Calculated properties

According to r2SCAN+D3(BJ), TiBrI2 (space group Ama2) has a largest I–ligand distance in the first coordination shell of 2.790 Å.
At the PET-OMat-S (machine-learned potential) level, Cr3Pd intermetallic (space group Pm-3n) shows a ΔHf of 0.23 eV atom⁻¹.
According to DFT-PBEsol, tantalum oxide (Ta2O5) (space group I4/mmm) has a structural energy difference relative to the Cmmm form of 149.9 meV atom⁻¹.
At the DFT-PBEsol level, zinc tin chloride (ZnSnCl6) (space group R-3) ((0001) plane strained biaxially by +3%, remaining dimensions unchanged) shows an E_strain of 5.359 meV atom⁻¹ and an average in-plane stress (tensile positive) of 1.349 GPa.
According to DFT-PBE, hafnium nickel carbide (Hf2Ni21C6) (space group Fm-3m) has a ΔHf of -0.03 eV atom⁻¹.
According to PBE0-1/3, Li4CdN2 (space group C2/m) (-2.4% biaxial strain in the (0001) plane) has a calculated VBM–CBM gap of 2.60 eV.
According to hybrid DFT (HSE06), α-AlAgO2 (uniaxial strain ε = +0.75% along [11-20]) has a V/N of 11.1 Å^3/atom. When unstrained AlAgO2 (P63/mmc) is measured, the volume is 11.09 Å³/atom (diffraction).
At the SG4 level, Co3NiIn12 (space group Amm2) (at 6 GPa) shows a D(E) averaged from about 0.4 eV below to about 0.4 eV above EF of 0.402 states/eV per atom.
At the r2SCAN+D3(BJ) level, C10H4F2O2Se (space group Pnma) shows a ΔHf of -0.28 eV atom⁻¹.
According to DFT (r2SCAN), Ta2NbMo3 (space group I4/mmm) (-2.25% biaxial strain in the (001) plane) has a D(E) averaged from about 0.4 eV below to about 0.4 eV above EF of 0.669 states/eV per atom, an E_strain of 24.69 meV atom⁻¹ and an average in-plane stress (tensile positive) of -10.70 GPa.
At the DFT-PBEsol level, EuHCl (space group P4/nmm) (uniaxial strain ε = -1% along [110]) shows a largest atomic spin magnetic moment of 6.633 μB, an E_strain of 0.513 meV atom⁻¹ and an axial stress under uniaxial loading (tensile positive) of -0.846 GPa.
According to HSE06+D3(BJ), MoVS2Se2 (space group R3m) (under biaxial strain of -0.8% in the (0001) plane) has a largest atomic spin magnetic moment of 1.169 μB.